Calculated properties

[r2SCAN] Ga2B2As3Sb (P3m1, no. 156): B0 = 82 GPa
[r²SCAN+D3(BJ)-ATM] C16H12Se2 (P21): calculated lowest direct band-gap energy E_dir = 2.627 eV
[RS-DDH] nitrogen (R-3c, no. 167), at 1 GPa: calculated E_gap = 13.07 eV [experiment: N2 (Pa-3): optical gap 8.5 eV (film, 6 K, VUV absorption)]
[HSE06] Ba2CuSi2O7 (P-42_1m, no. 113): mean atomic volume = 15.3 A^3/atom [experiment: volume 15.19 Å³/atom (diffraction)]
[LDA] TiCo2 (I4_1/amd, no. 141): DOS within ~0.4 eV of EF = 1.126 states/eV per atom
[HSE06+D3(BJ)] C26H17F2NO4 (P-1, no. 2), at 2 GPa (remark: doubtful: the cell isn't fully relaxed): mean atomic volume = 8.7 A^3/atom [experiment: C26H17F2NO4 (P-1) at ambient pressure: volume 10.11 Å³/atom (173 K, diffraction)]
[rVV10] C4H10N4S2 (P-1, no. 2), at 4 GPa: mean atomic volume = 8.4 A^3/atom
[rev-vdW-DF2] Bi4Te3S3 (Cm, no. 8): first-shell ⟨d⟩ at the Bi site = 2.920 angstrom
[PBEsol] FeRuPt4Ni4 (P4mm, no. 99): magnetic moment per atom = 0.61 μB/atom
[HSE06] Cd2HfTiO6 (R3), +3% uniaxial strain along [0001], other dimensions held: CBM effective mass = 0.67 mₑ
[rev-vdW-DF2] NOClF4 (I4cm, no. 108): mean atomic volume = 14.1 A^3/atom
[M11-L] ZrSeTe (C2/m, no. 12): calculated lowest direct band-gap energy E_dir = 0.504 eV
[evGW@r²SCAN] Na2La2BiCl5 (I4/mmm, no. 139): calculated E_gap = 0.55 eV
[LDA] CoTiCl6 (R-3): maximum spin magnetic moment on a single atom = 2.420 Bohr magnetons
[PET-MAD-S 1.6+D3(BJ) (machine-learned potential)] SnZnSe2 (P3m1): formation enthalpy = -0.50 eV per atom
[sX-LDA] LiCd2AlSe4 (I-4, no. 82): calculated lowest direct band-gap energy E_dir = 2.471 eV, harmonic average of the effective mass of holes over crystal directions = 0.462 mₑ
[PBEsol+D3(BJ)] Cs2MgSi (Cmcm, no. 63) (remark: doubtful: the gap is so narrow that the bands may be inverted): CBM effective mass = 0.14 mₑ
[HSE06] InAl5P3Sb3 (P3m1), -1.6% biaxial strain in the (0001) plane (remark: doubtful): calculated lowest direct band-gap energy E_dir = 0.273 eV
[MACE-MPA-0 (machine-learned potential)] MoPd4 (R-3m, no. 166): elastic stiffness coefficient c44 = 54.21 GPa, isotropic Poisson ratio (VRH) = 0.345, longitudinal wave velocity of the polycrystalline aggregate = 4.723 km s⁻¹, shear sound speed (polycrystalline) = 2.295 km s⁻¹, θD from the mean sound velocity = 308.9 K
[r2SCAN] Ni2CuSn (F-43m, no. 216): formation enthalpy = -0.02 eV per atom
[PBEsol] ScTi4Mg5 (P4/mmm, no. 123): magnetic moment per atom = 0.32 μB/atom
[HSE06] TiAsO4F (C2/m, no. 12): formation enthalpy = -2.31 eV per atom
[PET-OMat-S (machine-learned potential)] CsSrCO3F (P-6m2), -1% biaxial strain in the (11-20) plane: elastic strain energy = 0.897 meV/atom, average in-plane stress (σxx + σyy)/2 (tensile > 0) = -0.813 GPa
[r2SCAN] K3MoSe4 (I-43m, no. 217): DOS within ~0.2 eV of EF = 0.451 states/eV per atom, spin polarization near the Fermi level = 99.98 %, maximum spin magnetic moment on a single atom = 0.856 Bohr magnetons
[PBEsol+DMFT] MgMnCo2 (R-3m, no. 166): highest long-lived on-site d-electron moment in the paramagnetic (PM) phase = 3.065 Bohr magnetons, maximum equal-time d-shell moment = 3.326 Bohr magnetons
[PBEsol] Ag2AlGaSe4 (I-4, no. 82): mean atomic volume = 24.2 A^3/atom
[PBEsol] Ir8Si (I4/mmm, no. 139): mean atomic volume = 13.9 A^3/atom
[HSE12s] Hg4LaZn (Pmma, no. 51): calculated E_gap = 0.00 eV
[revPBE0] GdLiS2 (R-3m), on the lattice of GdInS2: maximum spin magnetic moment on a single atom = 6.862 Bohr magnetons
[PET-OMat-S (machine-learned potential)] La2NiSb (Pnma, no. 62), +2% uniaxial strain along [001]: elastic strain energy = 1.382 meV/atom, σ (uniaxial, tension positive) = 0.783 GPa
[LDA] ReCo2Si (Fm-3m, no. 225) (remark: doubtful): mean atomic volume = 11.4 A^3/atom
[PET-OMAD-S (machine-learned potential)] Pb4Sn2S3Se3 (Cm, no. 8): formation enthalpy = -0.51 eV per atom